rVV10 predicts that trigonal S₄Sn₃Te₂ in P3m1, no. 156 has a volume of 26.6 Å³/atom. WC predicts that TaNb4N5 in P-6m2 has a volume of 10.7 Å³/atom. As measured, BiClS (Pnma) has a band gap of 1.89 eV (experimental value quoted from Springer Materials). HSE06@PBE predicts that hexagonal BiClS in P6₃mc, no. 186 has a calculated band gap of 2.26 eV. OFR2 predicts that tetragonal AlCuV in P4/nmm, no. 129 has a density of states within about 0.4 eV of the Fermi level of 0.563 states/eV per atom.